DFT results

Formula, Symmetry, System, Functional, Remark, Result, measured
KCrO2, C2/m, "neutral H interstitial, 32-atom cell", HSEsol, -, calculated largest energy gap near the Fermi level 2.780 eV; calculated energy gap between occupied and unoccupied states 2.780 eV; M_tot per cell 1 Bohr magnetons; highest spin moment of any atom 2.689 Bohr magnetons, -
monoclinic ordered In0.75Al0.25N, "Pm, monoclinic", "neutral In vacancy (V(In)) (site 2 of 3), periodic cell with 32 atoms", PBE+D3(BJ), -, calculated largest energy gap near the Fermi level 0.221 eV; calculated energy gap between occupied and unoccupied states 0.221 eV, -
trigonal In5AlP4As2, "P3m1, trigonal", -, HSE06@PBE, -, calculated largest energy gap near the Fermi level 1.114 eV; calculated energy gap between occupied and unoccupied states 1.114 eV, -
MnSe, R-3m, "neutral Mn vacancy, 28-atom cell", r2SCAN+rVV10, "doubtful: the moment doesn't fit the electron count, so bands are partly filled on this k-mesh", calculated largest energy gap near the Fermi level 1.259 eV; calculated energy gap between occupied and unoccupied states 0.000 eV, "undoped MnSe (NaCl type, Fm-3m): band gap = 2.5 eV"
rhombohedral ordered Si0.5Ge0.5, "R-3m, rhombohedral", "neutral Si on the Ge site (Si(Ge)), periodic cell with 52 atoms", DFT-PBE, -, calculated largest energy gap near the Fermi level 0.405 eV; calculated energy gap between occupied and unoccupied states 0.405 eV, "Si0.5Ge0.5 (alloy, amorphous): optical gap = 1.45 eV (film, hydrogenated a-Si,Ge:H, about 50 at.% Ge, glow discharge, Tauc plot)"
trigonal HfTiSn2S8, "P3m1, trigonal", -, PBE+D3(BJ), -, calculated largest energy gap near the Fermi level 0.415 eV; calculated energy gap between occupied and unoccupied states 0.415 eV, -
trigonal MgZn2O3, "P3m1, trigonal", "neutral O vacancy (V(O)) (site 5 of 6), periodic cell with 36 atoms", HSE06@PBE, -, calculated largest energy gap near the Fermi level 2.515 eV; calculated energy gap between occupied and unoccupied states 2.515 eV, "MgZn2O3 (alloy, P63mc): band gap = 3.99 eV (film, optical transmission)"
orthorhombic SrCaAsI, "Pmm2, orthorhombic", "Ag dopant on a Ca site (Ag(Ca)), 25% Ag-doped, at a (001) biaxial strain of +1% (ordered structure's axes)", WC, -, calculated largest energy gap near the Fermi level 0.761 eV; calculated energy gap between occupied and unoccupied states 0.000 eV, -
ScZnInO4, R3m, "Pb substituting for Sc, 1 in 4", hybrid DFT (HSE06), "doubtful: the moment doesn't fit the electron count, so bands are partly filled on this k-mesh", calculated largest energy gap near the Fermi level 1.254 eV; calculated energy gap between occupied and unoccupied states 0.000 eV; M_tot per cell 0.743 Bohr magnetons; highest spin moment of any atom 0.152 Bohr magnetons, -
CdI2-type MgI2, "P-3m1, trigonal", "Br dopant on an I site (Br(I)), substitution level 1/18", HSEsol, -, calculated largest energy gap near the Fermi level 4.505 eV; calculated energy gap between occupied and unoccupied states 4.505 eV, -
monoclinic Be2Al3GaO8, "Pm, monoclinic", -, HSEsol, -, calculated largest energy gap near the Fermi level 5.433 eV; calculated energy gap between occupied and unoccupied states 5.433 eV, -
hexagonal ordered Mg0.5Zn0.5O, "P-6m2, hexagonal", "N dopant on an O site (N(O)) (next to 3 Mg and 2 Zn), doped with 25% nitrogen", DFT (r2SCAN), -, calculated largest energy gap near the Fermi level 1.137 eV; calculated energy gap between occupied and unoccupied states 0.000 eV, Mg0.5Zn0.5O (alloy): band gap = 4.5 eV (film)